lithia (space group Pn-3m) by PET-OMat-S (machine-learned potential) => volume 12.2 Å³/atom; vs experimental value: Li2O (Fm-3m): volume 8.23 Å³/atom (diffraction)
gallium(III) nitride, external pressure of 16 GPa by PBEsol => volume 10.6 Å³/atom; vs experimental value: GaN (P63mc) at ambient pressure: volume 11.52 Å³/atom (diffraction)
Ge7 Pb1 (space group Pmm2) by LDA => volume 23.6 Å³/atom
C5 Nb1 Ta2 W2 (space group C2/m), +0.75% [001] uniaxial strain by PBEsol => volume 10.7 Å³/atom